[BEEF-vdW] LaY2Fe8Ni (R3m, #160) (remark: doubtful: it includes the strain energy of another functional's geometry): heat of formation = -0.1 eV atom⁻¹
[PBEsol] InAlPSb (P21/m): heat of formation = -0.1 eV atom⁻¹
[r2SCAN] Sc2InN3 (Cmcm, #63): heat of formation = -1.4 eV atom⁻¹
[MACE-MPA-0 (machine-learned potential)] CoPt2Ni4 (C2/m, #12): heat of formation = 0.0 eV atom⁻¹
[r2SCAN] Hf3Sc3Mn2Ru4 (I4/mmm, #139) (remark: doubtful: it includes the strain energy of another functional's geometry): heat of formation = -0.5 eV atom⁻¹
[MACE-MPA-0 (machine-learned potential)] Bi2S3 (P31c): heat of formation = -0.3 eV atom⁻¹ [measured: Bi2S3 (Pnma): formation enthalpy -143 kJ/mol]
[r2SCAN] PbGe4SeSTe3 (Cm, #8): heat of formation = -0.2 eV atom⁻¹
[OFR2] Sc2IrAl (P4/mmm, #123): heat of formation = -0.8 eV atom⁻¹